Within DFT (PBEsol), cubic NbRh$_{3}$ in Pm$\bar{3}$m is found to have an atomic volume of 14.2 A^3/atom. As measured, it has a volume of 14.43 Å³/atom (diffraction).
In4PSb3 in R3m was studied in r2SCAN meta-GGA, where its atomic volume equals 32.8 A^3/atom.
rhombohedral CsYS$_{2}$ in R$\bar{3}$m was studied in DFT (PBEsol), where its atomic volume equals 27.9 A^3/atom.
rhombohedral Sc$_{2}$Se$_{3}$ in R$\bar{3}$c was studied in AM05, where its atomic volume equals 23.9 A^3/atom.
rhombohedral Ag$_{3}$AuS$_{2}$ in R$\bar{3}$m was studied in MACE-MPA-0 (machine-learned potential), where its atomic volume equals 26.2 A^3/atom. In experiments on Ag3AuS2 (P4132), the volume is 19.13 Å³/atom (diffraction).
Within PET-MAD-S 1.6 (machine-learned potential), Na4AgF4Br in Cm is found to have an atomic volume of 15.9 A^3/atom.
Within HSE06 hybrid DFT, orthorhombic Cd$_{3}$HgS$_{2}$Se$_{2}$ in Pmm2 is found to have an atomic volume of 27.3 A^3/atom.
trigonal SbSeCl in P3m1 was studied in r2SCAN+D3(BJ), where its atomic volume equals 28.1 A^3/atom.